Simulation summary

Task: estimate the SevenNet-0 (machine-learned potential) result for chalcopyrite MgGeAs2.
Answer: volume 26 Å³/atom

Task: estimate the DFT (PBEsol) result for Hf2TiZrO8 in Amm2.
Answer: volume 11 Å³/atom

Task: estimate the DFT (PBE) result for InAlN2 in P3m1.
Answer: volume 13 Å³/atom

Task: estimate the optB88-vdW result for CdHg3STe3 in Pmm2.
Answer: volume 33 Å³/atom

Q: What does r2SCAN meta-GGA give for BaSr2Ca15 in C2/m?
A: The volume is 46 Å³/atom.

Task: estimate the PBE+D3(BJ) result for ordered AlSe0.5S0.5 in R3m.
Answer: volume 23 Å³/atom

Task: estimate the DFT (PBEsol) result for InAlGa2As3Sb in Cm.
Answer: volume 26 Å³/atom

Task: estimate the PET-OMat-S (machine-learned potential) result for orthorhombic NaO4Cl.
Answer: volume 14 Å³/atom
As measured, it has a volume of 13.58 Å³/atom (diffraction).

Q: What does DFT (PBE) give for BeMgO2 in P3m1?
A: The volume is 10 Å³/atom.

Q: What does PET-MAD-S 1.6 (machine-learned potential) give for Cs2SBr3I3 in R3m?
A: The volume is 39 Å³/atom.

Q: What does MACE-MPA-0 (machine-learned potential) give for KNi2Se2 in I4/mmm?
A: The volume is 20 Å³/atom.
As measured, KNi2Se2 (I4/mmm) has a volume of 20.49 Å³/atom (300 K, diffraction).

Task: estimate the PET-OMAD-S (machine-learned potential) result for MgCdZn2S4 in R3m.
Answer: volume 21 Å³/atom

Task: estimate the DFT (PBEsol) result for Sc2InCu3O6 in C2/m.
Answer: volume 13 Å³/atom

Q: What does DFT-LDA give for Ti2Ag in I4/mmm?
A: The volume is 16 Å³/atom.

Q: What does DFT (PBEsol) give for wurtzite GaSb in P63mc?
A: The volume is 29 Å³/atom.

Q: What does Tersoff (force field) give for moganite (SiO2)?
A: The volume is 14 Å³/atom.
Experimentally, it has a volume of 12.67 Å³/atom (298 K, diffraction).

Q: What does PBE+D3(BJ) give for MoReS4 in Pmma?
A: The volume is 17 Å³/atom.

Task: estimate the SevenNet-0 (machine-learned potential) result for Cs2GaBSe6 in P21.
Answer: volume 33 Å³/atom

Q: What does GFN1-xTB (tight binding) give for ordered AlAs0.5P0.5 in P-4m2?
A: The volume is 21 Å³/atom.

Q: What does SevenNet-l3i5 (machine-learned potential) give for cubic GeTe in Fm-3m?
A: The volume is 27 Å³/atom.
In experiments on it, the volume is 27.16 Å³/atom (diffraction).

Task: estimate the PBE+D3(BJ) result for BiNbC2 in R3m.
Answer: volume 18 Å³/atom

Q: What does DFT (PBEsol) give for Li8SeS3O16 in P1?
A: The volume is 12 Å³/atom.

Task: estimate the DFT (PBE) result for CdBiGaS4 in C2.
Answer: volume 27 Å³/atom

Task: estimate the PBE+D3(BJ) result for In2SeS in R3m.
Answer: volume 27 Å³/atom